Calculated properties

When a nanosheet of GST124 (#160) (1 layer) is calculated with rev-vdW-DF2 (remark: doubtful), the E_vac − E_CBM is 4.9 eV. When a (010)-oriented surface of ordered Sn0.5Ge0.5Te (#8) (4.3 Å film) is calculated with r2SCAN meta-GGA, the E_vac − E_CBM is 3.8 eV. When a sheet of ZrPI is calculated with DFT (PBE) (remark: doubtful), the E_vac − E_CBM is 4.8 eV. When a (100)-oriented film of In2AlN3 (about 10 Å thick (on the ordered crystal's own axes), with Sb for the outermost In) is calculated with DFT (PBE), the E_vac − E_CBM is 3.1 eV. We ran DFT (PBE) on the (11-20) surface of ZnGeN2 (R3m) (9.7 Å film) and found that its E_vac − E_CBM is 5.1 eV. We ran r2SCAN meta-GGA on the (0001) surface of alpha-quartz SiO2 (P3221) (11.0 Å film) and found that its E_vac − E_CBM is 4.6 eV. In experiments on SiO2 (amorphous), the electron affinity is 0.9 eV (300 K, approximate). We ran PBE+D3(BJ) on a (10-10)-oriented surface of hexagonal diamond (carbon) (6.5 Å film, hydrogen-capped) and found that its E_vac − E_CBM is 0.9 eV. We ran DFT (PBE) on a (100)-oriented surface of InAl2PAs2 (#44) (6.1 Å film) and found that its E_vac − E_CBM is 4.8 eV. When a (110)-oriented surface of zinc-blende ZnSe (13.9 Å film) is calculated with DFT (PBEsol), the E_vac − E_CBM is 4.0 eV. Experiment gives the (110) surface of ZnSe (F-43m) an electron affinity of 4.12 eV ((110) face, photoemission ionisation energy minus band gap). When a nanosheet of Zr2S2TeSe is calculated with r2SCAN meta-GGA, the E_vac − E_CBM is 5.1 eV. When a nanosheet of alpha-tin selenide (4 layers) is calculated with DFT-LDA, the E_vac − E_CBM is 3.9 eV. In experiments on SnSe (orthorhombic (GeS-type, Pnma)), the electron affinity is 4.03 eV ((100) face, photoemission plus optical absorption). When a nanosheet of CdI2-type platinum dioxide (1 layer) is calculated with PBE+D3(BJ), the E_vac − E_CBM is 5.3 eV.